With LDA, we obtain for Ga4Al2N5Sb (P3m1) (remark: doubtful: it includes the strain energy of another functional's geometry) a ΔEf of -0.6 eV atom⁻¹. With r2SCAN-L, we obtain for Ru4GeSi (P4/mmm) a ΔEf of 0.1 eV atom⁻¹. With r²SCAN, we obtain for tetragonal lead tungsten oxide (C2/c starting geometry) a ΔEf of -2.1 eV atom⁻¹. Measurements on PbWO4 (I41/a) find a formation enthalpy of -1121 kJ/mol (298 K, Kubaschewski's thermochemical tables). With GGA-PBEsol, we obtain for LaPd2Ga (R-3m) a ΔEf of -0.8 eV atom⁻¹. Calculations on Fe4CoNiB4 (C2/m) with PET-OMat-S (machine-learned potential) yield a ΔEf of -0.2 eV atom⁻¹. Calculations on MgTiIrGa (F-43m) with SCAN yield a ΔEf of -0.7 eV atom⁻¹. Calculations on BaNi2P4 (Immm) with AM05 yield a ΔEf of -0.7 eV atom⁻¹. With r²SCAN, we obtain for Ca2MnO3 (Immm) a ΔEf of -2.8 eV atom⁻¹. With PET-OMAD-S (machine-learned potential), we obtain for InAl2P2Sb (Cm) a ΔEf of -0.3 eV atom⁻¹. With SevenNet-0 (machine-learned potential), we obtain for La3FeRu2Co6 (C2/m) a ΔEf of -0.1 eV atom⁻¹. Calculations on InGa2B2Sb5 (R3m) with r²SCAN yield a ΔEf of 0.2 eV atom⁻¹. With HSE, we obtain for LaAgSi (I4_1md) (remark: doubtful: it includes the strain energy of another functional's geometry) a ΔEf of -0.6 eV atom⁻¹. With r²SCAN, we obtain for CuPt-ordered GaAlAs2 (R3m) a ΔEf of -0.5 eV atom⁻¹. Calculations on Ta2HfAl9 (Fmmm) with MACE-MPA-0 (machine-learned potential) yield a ΔEf of -0.3 eV atom⁻¹. With r²SCAN, we obtain for HfCu4ZnAl2 (P4/mmm) a ΔEf of -0.2 eV atom⁻¹. With r²SCAN, we obtain for Zr2HfGeO8 (I-4) a ΔEf of -3.3 eV atom⁻¹.